DFT results

compound & symmetry & system & theory & remark & result & measured \\
\hline
zinc-blende AlAs & F-43m & (110) surface, 12.2 Å film & r2SCAN & - & calculated direct gap E$_{g}$,dir 1.948 eV & bulk AlAs (zinc blende, F-43m): smallest direct gap 3.03 eV (300 K) \\
SrCaCd4Sb4 & C2/m & (010) surface, 9.4 Å film & AM05 & doubtful: it includes the strain energy of another functional's geometry & surface energy γ 0.52 J m⁻² & - \\
wurtzite GaSb & P63mc & (10-10) surface, 3.7 Å film & PBEsol & - & ionization potential (IP) 4.94 eV & GaSb (F-43m): ionisation energy 4.76 eV \\
Si-I & - & - & LDA & - & volume per atom 19.6 Å³ per atom & volume 20.02 Å³/atom (298 K, diffraction) \\
Zn5S3SeTe & Imm2 & - & LDA & doubtful & m$_{h}$* (harmonic average over directions) 0.479 m0 & - \\
Co$_{4}$Nb$_{4}$PbSn$_{3}$ & P$\bar{4}$3m & - & PW91 & doubtful: it includes the strain energy of another functional's geometry & energy relative to the composition-weighted average of NbCoSn and NbCoPb in their F$\bar{4}$3m forms 0.988 meV per atom & - \\
In$_{3}$N$_{6}$Sc$_{2}$Y & P3m1 & neutral indium vacancy (V$_\text{In}$) (site 1 of 3), 36-atom cell, from the pure elements & SevenNet-0+D3(BJ) (machine-learned potential) & - & formation energy 1.58 eV & - \\
SnGeSe3S & - & sheet & SCAN & - & m$_{h}$* (harmonic average over directions) 0.338 m0 & - \\
RuNi2Cu2 & C2/m & - & PBEsol & - & net magnetization 0.37 μB per atom & - \\
O$_{2}$Si & P1 & aluminum incorporated on the silicon sublattice (Al$_\text{Si}$) (site 3 of 4), 1 in 8 & revPBE & - & total magnetic moment per cell 1 μB; maximum local spin moment 0.295 μB & - \\
MoTe2 & P21/m & sheet, 2 layers & PBE+D3(BJ) & - & mean nearest-neighbour (NN) spacing 2.732 Å; out-of-plane distance between the outermost atoms 10.79 Å; average layer-to-layer distance 6.675 Å & - \\
MoNbS$_{8}$W$_{2}$ & P3m1 & neutral molybdenum antisite on the tungsten site (Mo$_\text{W}$) (site 1 of 2), 36-atom cell, from the pure elements & LDA & doubtful: it includes the strain energy of another functional's geometry & formation energy -0.27 eV & - \\